Computed values

crystal & symmetry & case & functional & remark & result & expt. \\
\hline
Ru2Rh2Co & Immm & - & GGA-PBEsol & - & net spin moment 0.17 Bohr magnetons per atom & - \\
ordered Ba$_2$Sn$_{0.5}$Si$_{0.5}$Te$_4$ & Pm, #6 & - & GGA-PBEsol & - & formation energy from the elements -1.05 eV atom⁻¹ & - \\
HfTiNbSn & P4mm & - & HSE & - & minimum optical phonon frequency ω$_{min}$ at the Γ point (imaginary modes negative) 124.0 1/cm & - \\
ordered Ge$_{0.25}$Si$_{0.75}$ & P3m1, #156 & -2.4% biaxial strain in the (0001) plane & LAK & - & cell volume per atom 20.4 A^3/atom & - \\
Ca$_2$VAsO$_7$ & Cm, #8 & - & r²SCAN & - & static relative permittivity 8.3 & - \\
intermetallic AuCuIn$_4$ & P4/mmm, #123 & +0.5% biaxial strain in the (110) plane & HSE & without LO-TO splitting & highest Γ-point phonon frequency 159 1/cm & - \\
MgRuO4F & C2/m & - & GGA-PBEsol & - & average DOS within approximately ±0.4 eV of the Fermi level 0.501 states/eV per atom; spin polarization near the Fermi level 38.94 %; highest spin moment of any atom 0.401 μ_B & - \\
NaNCO & R3m & - & MACE-MPA-0 (machine-learned potential) & - & formation energy from the elements -1.08 eV atom⁻¹ & formation enthalpy = -405 kJ/mol (298.15 K, critically evaluated thermochemical data) \\
strontium manganese rhodium phosphide SrMnRhP$_2$ & I-4m2, #119 & - & PBEsol+DMFT & - & largest local d moment surviving at long times in the paramagnet 0.476 μ_B; maximum equal-time d-shell moment 2.018 μ_B; mass enhancement factor 1.399 & - \\
YRb₂KI₆ & R3̄ & - & GGA-PBEsol & - & static relative permittivity 6.6 & - \\
Cs2Cd2SnTe4 & C2/m & -1% uniaxial strain along [100] & LDA & - & cell volume per atom 34.4 A^3/atom & - \\
intermetallic W$_2$IrRu & I4/mmm, #139 & - & GGA-PBEsol & - & formation energy from the elements -0.14 eV atom⁻¹ & - \\
Rb$_2$MnCl$_4$Br$_2$ & I4/mmm, #139 & - & GGA-PBEsol & doubtful & hole eff. mass (directional harmonic avg.) 1.232 mₑ & - \\
Ru3Zn & P4/mmm & on the lattice of Co3Zn & r²SCAN & without LO-TO splitting & highest Γ-point phonon frequency 353 1/cm & - \\
intermetallic HfZrMoCu & P4mm, #99 & - & vdW-DF3-opt2 & - & formation energy from the elements -0.14 eV atom⁻¹ & - \\
AlBr$_2$I & P-1, #2 & at 6 GPa & r²SCAN & - & computed minimum direct energy gap 3.260 eV & - \\
francium sodium bromide FrNa$_4$Br$_5$ & Immm, #71 & - & PET-MAD-S 1.6 (machine-learned potential) & without LO-TO splitting & highest Γ-point phonon frequency 179 1/cm & - \\
intermetallic TaV$_5$ & P-3m1, #164 & - & PET-MAD-S 1.6 (machine-learned potential) & - & formation energy from the elements 0.02 eV atom⁻¹ & - \\
Cs$_2$SI$_4$ & I4/mmm, #139 & - & GGA-PBEsol & - & incompressibility 8 GPa & - \\
BaSnSeO$_6$ & P312, #149 & - & GGA-PBEsol & - & polycrystalline shear modulus in the Voigt-Reuss-Hill approximation 41.63 GPa; Hill-averaged Young's modulus 109.3 GPa; C11 202.7 GPa; C12 100.9 GPa; C13 51.68 GPa & - \\
GaAlSb2 & P-4m2 & - & mBEEF & - & cell volume per atom 29.3 A^3/atom & - \\
ordered In$_{0.4}$Ga$_{0.2}$Al$_{0.4}$Sb & R3m, #160 & - & r2SCAN+D3(BJ)-ATM & - & formation energy from the elements -0.20 eV atom⁻¹ & - \\
Rh2O3(II)-type Ga$_2$O$_3$ & - & +0.5% biaxial strain in the (010) plane & GGA-PBEsol & - & strain-induced change in total energy 0.585 meV/atom; average in-plane stress (tensile positive) 1.969 GPa & - \\
Mg2V2O7 & P-1 & -0.8% uniaxial strain along [100] & r²SCAN & - & strain-induced change in total energy 0.262 meV/atom; uniaxial stress (tension positive) -0.896 GPa & - \\